DFT results

[GFN1-xTB (tight binding)] GeSi9 in I-4: polycrystalline transverse sound velocity = 4.324 km s⁻¹, θD from the mean sound velocity = 509.4 K
[r2SCAN] tetragonal lead titanate, -3.6% biaxial strain in the (110) plane, other dimensions held (remark: doubtful): me* = 0.80 m_e
[PBE] MoP in P-6m2: a = 3.242 Å, c lattice constant = 3.195 Å, calculated density = 7.248 g/cm^3, ⟨dNN⟩ = 2.461 Å [observed: a = 3.23, c = 3.2 Å (WC type), density 7.34 g/cm³ (hexagonal, 298 K)]
[PBEsol] ordered Mg0.5Zn0.5SiAs2 in I-4, -1.2% uniaxial strain along [110] (remark: doubtful): me* = 0.18 m_e
[CHGNet 0.3.0 (machine-learned potential)] hcp cadmium, -4.5% biaxial strain in the (10-10) plane, other dimensions held: elastic strain energy = 27.90 meV atom⁻¹, mean in-plane stress (negative in compression) = -5.355 GPa
[PBE+D3(BJ)] 2H-tantalum disulfide in P63/mmc: softest optical mode frequency at q = 0 (negative if unstable) = 31.53 cm^-1
[RPBE] TiVSi2 in Cmmm, at 8 GPa (remark: doubtful): average Fermi velocity = 3.317 10⁵ m/s
[PBEsol] PbRuO4 in Cmmm: net magnetization = 0.00 μ_B/atom
[MACE-MPA-0+D3(BJ) (machine-learned potential)] tantalum pentoxide in Pmmn, -1.5% biaxial strain in the (010) plane, other dimensions held (remark: doubtful): elastic strain energy = 11.08 meV atom⁻¹, mean in-plane stress (negative in compression) = -8.762 GPa
[vdW-DF] Li2Zn2InSb in R3m: formation energy per atom = -0.24 eV/atom
[SCAN] ordered SnZr0.5Ti0.5O3 in P4mm, on the lattice of Pb2ZrTiO6: calculated direct band gap = 2.023 eV
[PBE] BaVO2S in Pmm2, +0.75% uniaxial strain along [010] (remark: doubtful): elastic strain energy = 0.311 meV atom⁻¹
[MACE-MPA-0 (machine-learned potential)] Zn2CdSnO4 in P4mm: softest optical mode frequency at q = 0 (negative if unstable) = -130.3 cm^-1
[PBEsol] SrTi2SnS6 in P4/mmm, at 6 GPa: volumetric change = -6.066 %
[PBEsol] Cs2VPbI6 in Fm-3m: compression modulus = 22 GPa
[PBE] RuNbN2 in P3m1: average volume per atom = 12.6 A^3/atom
[r2SCAN] ordered Sn0.5Si0.5O2 in P21: a = 5.320 Å, cell length b = 4.244 Å, c lattice constant = 7.736 Å, calculated density = 4.008 g/cm^3, ⟨dNN⟩ = 1.736 Å, lattice angle β of the conventional cell = 90.26 degrees
[LDA] ordered TiS1.75Te0.25 in Pm, +2% biaxial strain in the (001) plane, other dimensions held (remark: doubtful): D(E) averaged from about 0.4 eV below to about 0.4 eV above EF = 0.517 states/eV per atom
[r2SCAN] VSn3S8 in P2/m, -1.6% uniaxial strain along [010]: D(E) averaged from about 0.4 eV below to about 0.4 eV above EF = 0.257 states/eV per atom, spin polarization P close to the Fermi level = 65.64 %, largest atomic spin magnetic moment = 1.129 Bohr magnetons
[PBEsol] Pb2Zr2N3F3 in Pmmm, at 15 GPa: average volume per atom = 13.6 A^3/atom
[LDA] Ga2InN3 in P-3m1: average volume per atom = 10.2 A^3/atom
[GFN1-xTB (tight binding)] Al3PAs2 in Imm2: average volume per atom = 21.5 A^3/atom
[PBE] ordered InCl0.5Br0.5, freestanding sheet, +1% biaxial strain in its plane: directionally averaged hole effective mass (harmonic mean) = 0.439 m_e, elastic strain energy = -0.025 meV atom⁻¹, average in-plane stress (tensile positive) = 0.187 N/m
[PET-MAD-S 1.6 (machine-learned potential)] w-aluminum nitride: average volume per atom = 10.4 A^3/atom [observed: volume 10.43 Å³/atom (diffraction)]